YMn2O5 in Pbam by HSE06 -> theoretical minimum direct band gap 3.22 eV, theoretical density 5.34 g cm⁻³, energy relative to the most stable decomposition products -54 meV per atom [measured: optical gap 1.21 eV]
rhombohedral yttrium oxyfluoride by a fit to the RPA's screening (on r2SCAN's bands) -> screening wave vector 1.47 Å⁻¹
trigonal sodium silver scandium selenide Na2AgSc3Se6 in P-31m by r2SCAN+rVV10 -> theoretical density 4.74 g cm⁻³, energy relative to the most stable decomposition products 19 meV per atom, E_coh 4.49 eV per atom
(10-10) hexagonal intermetallic PrAg2Zn3 surface in P6/mmm by r2SCAN -> ΔE_ads of undissociated CH4 at the r²SCAN level -0.21 eV
tetragonal intermetallic Cr3Al in P4/mmm by r2SCAN -> theoretical band gap E_g 0.0 eV
trigonal magnesium zinc oxide Mg2ZnO3 in P-3m1 by a hybrid's calculation of manganese's light (HSE06 ΔSCF on r2SCAN+U's structure, scaled to measurement) -> Mn²⁺ photoluminescence (PL) energy 1.737 eV
triclinic cesium tin sulfide CsSnS3 in P-1, start: r²SCAN by GW (G0W0 from r2SCAN) -> theoretical band gap E_g 3.4 eV [measured: band gap 2.44 eV (triclinic)]
rhombohedral intermetallic Li6CdPb in R-3m by r2SCAN+rVV10 (remark: 35% if the elements aren't told apart) -> fractional area of the dominant set of symmetry-equivalent faces on the Wulff polyhedron 26 %
m-zirconia, Co interstitial (Co_i) by the study of a defect in HSE06 (with r2SCAN's lattice and size correction) -> depth of the defect donor level from the conduction band edge (HSE06 hybrid functional) 0.84 eV, defect acceptor charge transition level (CTL) relative to E_V from the HSE06 hybrid functional 4.94 eV, deepest defect level from the nearest band edge (HSE06) 2.19 eV
(10-14) rhombohedral double perovskite Ba2BiSbO6 surface by r2SCAN -> ionisation energy 5.5 eV
monoclinic zinc molybdenum oxide Zn3Mo2O9 in P21/m by r2SCAN -> theoretical density 4.32 g cm⁻³, energy relative to the most stable decomposition products 8 meV per atom, E_coh 4.87 eV per atom
tetragonal chromium hafnium zirconium oxide CrHf7Zr8O32 in I-42m by PBE0 -> cell volume per atom 11 Å³/atom
tetragonal hafnium aluminum germanide Hf2Al5Ge in P4/mmm by r2SCAN -> magnetization M 0.0 μB per atom
hexagonal intermetallic AuCd5 in P-62m by r2SCAN -> shear modulus of elasticity 16 GPa, elastic modulus 44 GPa
(100) orthorhombic Ca2PN3 surface in Cmc21 by r2SCAN -> surface energy γ 0.9 J/m^2
orthorhombic Rb2Bi(IO3)5 in Aem2 by r2SCANh -> theoretical band gap E_g 4.3 eV
Nb3GaC in Cmcm by r2SCAN -> theoretical density 8.05 g cm⁻³, energy relative to the most stable decomposition products -26 meV per atom, E_coh 6.53 eV per atom, total DOS at the Fermi energy 0.46 per eV per atom
monoclinic lithium barium tantalum nitride Li3Ba2TaN4 in C2/c, neutral N vacancy (VN) by r2SCANh -> net moment change per monovacancy (ΔM_vac) 1 μB
Zr3SiN in Cmcm, (130) surface by r2SCAN -> r2SCAN-calculated hydrogen adsorption energy ΔE_H -1.56 eV
wolframite-type NiMoO4 in P2/c by HSE06 (on a learned potential's structures, which DFT didn't relax again where its forces were small, with any size correction from that potential's own relaxations, and in HSE06's lattice) (remark: here with no correction for the supercell's size) -> HSE06 hybrid-functional diffusion barrier of oxygen vacancies along the easiest route 1.02 eV
(10-10) hexagonal Ti2SiN surface in P63/mmc by r2SCAN -> r2SCAN-calculated fluorine adsorption energy ΔE_F -1.883 eV
Hf2Zr8NiSb5 in I422 by r2SCAN -> area fraction of {001} facets in the Wulff shape 0.7 %
tetragonal intermetallic PrNb2Ir2 in I4/mmm, compare: mixture by PBEsol (remark: 4f levels left out) -> PBEsol equilibrium volume 20.55 Å³/atom, E_f (PBEsol) -0.483 eV per atom
tetragonal titanium copper antimonide Ti2CuSb3 in P-4m2 by PBEsol -> formation energy from the elements -0.4 eV per atom
(10-10) hexagonal Ti6Si2B surface in P-62m by PBEsol -> surface energy γ 2.6 J/m^2
monoclinic AgAlTeS in Cc by HSE06 -> magnetization M 0.0 μB per atom
cubic intermetallic MgAg in Pm-3m by LDA -> cell volume per atom 17 Å³/atom [measured: volume 16.85 Å³/atom (diffraction)]
(001) orthorhombic Sc3GeSe2 surface in Immm by r2SCAN -> work function φ 2.9 eV
orthorhombic lithium barium arsenide Li2BaAs in Pmmn by r2SCAN+rVV10 -> shear modulus of elasticity 21 GPa, elastic modulus 52 GPa
triclinic cobalt chromium hafnium fluoride CoCr8Hf7F48 in P-1 by r2SCAN+U (remark: the magnetic order is undecided) -> magnetization M 0.5 μB per atom
Ga2TeSe in R3m by G0W0 from r2SCAN (with r2SCAN's spin-orbit coupling added) -> theoretical smallest direct gap from G0W0 with spin-orbit coupling 1.40 eV, lowest direct bandgap relative to the fundamental bandgap (one-shot GW with spin-orbit interaction) 0.00 eV
cubic calcium hafnium ruthenium oxide Ca24Hf3RuO32 in Pm-3m by HSE06 -> theoretical band gap E_g 2.4 eV